Simulation summary

- monoclinic In4GeO8 (C2/m, No. 12): MACE-MPA-0 (machine-learned potential) Hill-averaged shear modulus GH 40.75 GPa, Hill-averaged Young's modulus 103.8 GPa, Poisson's ratio νH in the Hill approximation 0.274, isotropic aggregate VP 4.685 km s⁻¹, S-wave velocity of the polycrystalline material 2.615 km s⁻¹, Debye temperature ΘD from the average sound velocity 358.4 K
- 3R-molybdenum(IV) sulfide (R3m, No. 160), 6 GPa: PBE+D3(BJ) a 3.109 Å, unit-cell parameter c 16.98 Å, density 5.610 g/cm³, mean distance to the closest neighbouring atom 2.380 Å, min. Mo–1NN distance 2.379 Å, longest Mo–X distance (X = first-shell neighbor) 2.382 Å [lab value: MoS2 (3-layer polytype, R3m) at ambient pressure: a = 3.17, c = 18.38 Å; MoS2 (3R, R3m) at ambient pressure: density = 5.0098 g/cm³ (single crystal)]
- trigonal zinc germanium dinitride (ZnGeN2) (P3m1, No. 156), cell parameters taken from ZnSnN2: DFT-PBEsol mean distance to the closest neighbouring atom 1.951 Å, mean distance d_avg of the 4 nearest atoms from the Ge site 2.022 Å
- tetragonal NaEuZn2 (P4/mmm, No. 123), 1.5 GPa: DFT-PBE theoretical Eg 0.00 eV
- Al2B3N5 (R3m): DFT-PBEsol average volume per atom 7.7 Å³/atom
- orthorhombic lithium zinc orthophosphate (LiZnPO4) (Pnma, No. 62): DFT-PBE electron effective mass 0.45 m0
- monoclinic GeSi2N4 (P2_1/m, No. 11), biaxially strained by -0.5% in the (100) plane: DFT-PBE theoretical Eg 3.59 eV
- CSi2N4 (P21/m): DFT-PBEsol (remark: doubtful) electron effective mass 0.71 m0